With DFT (r2SCAN), we obtain for UAl2 (uranium dialuminide) (Fd-3m) a density of electronic states g(E) within roughly 0.2 eV on either side of the Fermi level of 1.384 states/eV per atom, a spin polarization near EF of 57.95 % and a largest local magnetic moment (spin contribution) of 2.523 μ_B.
Calculations on Cs2MoI3Br3 (P-3m1) with LDA+SOC yield a calculated VBM–CBM gap of 0.00 eV.
With DFT-PBEsol, we obtain for L12 NbRu3 (Pm-3m) (+2.4% uniaxial strain along [110]) a density of electronic states g(E) within roughly 0.2 eV on either side of the Fermi level of 1.137 states/eV per atom, an average Fermi velocity of 4.659 10⁵ m/s and a uniaxial stress (+ tensile, − compressive) of 7.870 GPa.
Calculations on Ga3AlBP5 (R3m) with r²SCAN+SOC yield an E_form of -0.39 eV atom⁻¹.
With r²SCAN+D3(BJ)-ATM, we obtain for C6N12O16 (P21/c) (at 3 GPa) a V/N of 10.3 Å³/atom. In experiments on C6N12O16 (P21/c) at ambient pressure, the volume is 12.14 Å³/atom (298 K, diffraction).
Calculations on Bi2SnTeSe4 (P1) with DFT-PBEsol (remark: doubtful) yield an orientationally averaged effective hole mass (harmonic average) of 0.444 m_0.
Calculations on Fe3Rh4Si (I4/mmm) with hybrid DFT (HSE06) yield a net spin moment of 0.00 μB/atom.
With DFT-PBEsol, we obtain for K3Ba6SbP2O3 (C2/m) an orientationally averaged effective hole mass (harmonic average) of 0.173 m_0.